DFT results

compound  space group  system  measured  theory  volume [Å³ per atom]
CoVO4  Cmmm  -1% biaxial strain in the (010) plane  -  CHGNet 0.3.0 (machine-learned potential)  9.7
wurtzite indium(III) nitride  -  -  volume = 15.39 Å³/atom (diffraction)  r2SCAN meta-GGA  15.6
KAlNb2O6  P4/mmm  -  -  DFT (PBE)  13.0
zirconium mononitride (ZrN)  P6_3/mmc  -  ZrN (Fm-3m): volume = 11.99 Å³/atom (diffraction)  PET-OMat-S (machine-learned potential)  12.6
Ge2ZrTiO6  R3m  +2.4% uniaxial strain along [0001]  -  optB88-vdW  13.7
TaNbN2  P-6  +1% uniaxial strain along [0001]  -  DFT (PBE)  11.7
zinc-blende gallium(III) phosphide  -  -  volume = 20.24 Å³/atom (diffraction)  DFT-LDA  20.1
B2 IrAl  Pm-3m  at 4 GPa  -  MACE-MPA-0 (machine-learned potential)  13.4
Ca3Ni3In  Pnma  -  -  DFT (PBE)  21.3
Hf2ZrSnO8  P1  -  -  r2SCAN meta-GGA  11.7
SnGeSb4Te8  R-3m  at 3 GPa  -  DFT-LDA  28.8
SrZrPt2Ga2  Imm2  at 0.5 GPa  -  r2SCAN meta-GGA  20.2
GeSi5N8  Pm  -  -  PET-OMAD-S (machine-learned potential)  10.8
In2TeSe  P3m1  -  -  DFT-LDA  30.5
TaNbP2  P-6m2  -  -  PET-OMat-S (machine-learned potential)  16.1
Sc4Ir2InAl  Pmmm  -  -  DFT (PBE)  19.2
InGaS3  R3c  -1.5% biaxial strain in the (0001) plane  -  r2SCAN meta-GGA  19.8
CoPt3Ge4  Pm  +0.75% biaxial strain in the (001) plane  -  DFT (PBE)  16.0
TiRu3O8  Immm  -  -  r2SCAN meta-GGA  10.5
CoSbO4  I-4m2  +0.8% biaxial strain in the (100) plane  -  DFT (PBEsol)  12.1
HfVRe  Imma  -  -  DFT (PBE)  16.8
Ru2IrNi2Al5  P4mm  +2.25% biaxial strain in the (001) plane  -  DFT (PBEsol)  13.0
PbGe2SnTe5  P3m1  -  -  vdW-DF  35.3
Au4CuIn2Sn  Pmm2  at 12 GPa  -  DFT (PBEsol)  17.4
beta-Ga2O3  C2/m  -  volume = 10.44 Å³/atom (273 K, diffraction)  DFT (PBE)  11.0
vanadia (V2O5)  I4/mmm  -  V2O5 (Pmmn): volume = 12.91 Å³/atom (diffraction)  DFT (PBEsol)  15.1
Ga3NAs2  I-4m2  -  -  DFT-LDA  17.8
BaIn4Si3  P4/mmm  +1.6% uniaxial strain along [100]  -  revPBE  27.3
fcc vanadium dihydride  -  -  volume = 6.49 Å³/atom (diffraction)  PW91  6.2
triiron silicide (Fe3Si)  Fm-3m  at 10 GPa  Fe3Si (Fm-3m) at ambient pressure: volume = 11.24 Å³/atom (diffraction)  DFT (PBE)  10.5
SnPb4Si  P3m1  at 1.5 GPa  -  DFT (PBE)  36.6
K2NiO2  I4/mmm  -2% biaxial strain in the (001) plane  unstrained K2NiO2 (I4/mmm): volume = 20.06 Å³/atom (diffraction)  PET-OMat-S (machine-learned potential)  20.0